Simulation summary

Compound & Symmetry & Case & Functional & Remark & Result & experiment \\
\hline
CsRbSe & F$\bar{4}$3m & - & DFT (PBEsol) & - & effective mass of electrons 0.32 m_0 & - \\
CsCaAs & P4/nmm & - & DFT (PBEsol) & - & zero-frequency electronic refractive index (directional average) 2.510 & - \\
Na$_{2}$HfSO$_{6}$ & R$\bar{3}$ & - & MS1 & doubtful & hole effective mass (harmonic mean over directions) 2.119 m_0 & - \\
La$_{2}$SbO$_{2}$ & I4/mmm & - & MS1 & - & formation enthalpy -2.84 eV per atom & - \\
Ta8Hg & I4/mmm & - & PET-MAD-S 1.6 (machine-learned potential) & without LO-TO splitting & top zone-centre optical mode 174 cm⁻¹ & - \\
stannite copper cadmium germanium sulfide & - & - & DFT (PBEsol) & - & formation enthalpy -0.45 eV per atom & - \\
Ba$_{3}$Ti$_{2}$S$_{6}$ & I4/mmm & - & DFT (PBEsol) & - & DOS near E$_{F}$ (about ±0.4 eV) 0.622 states/eV per atom; DOS spin polarization near E$_{F}$ 8.29 %; largest atomic spin magnetic moment 0.097 μB & - \\
HfZrS$_{4}$ & P2/m & uniaxial strain ε = -2% along [010] & SevenNet-0+D3(BJ) (machine-learned potential) & - & volume 21.4 Å³/atom & - \\
Rh$_{2}$PdAuNi$_{4}$Ge$_{4}$ & I4mm & (001) plane strained biaxially by +0.8% & r2SCAN meta-GGA & - & min. optical phonon freq. at Γ (imag. as negative) 64.76 cm⁻¹ & - \\
K3RbCl4 & Cmmm & - & r2SCAN meta-GGA & - & formation enthalpy -2.23 eV per atom & - \\
D03 Fe$_{3}$Ga & Fm$\bar{3}$m & P = 2 GPa & HISS & - & volume 12.6 Å³/atom & Fe3Ga (Pm-3m) at ambient pressure: volume = 12.45 Å³/atom (diffraction) \\
ErAuCu$_{4}$ & F$\bar{4}$3m & (001) plane strained biaxially by -1.2% & DFT (PBEsol) & - & net spin moment 0.42 μB/atom & - \\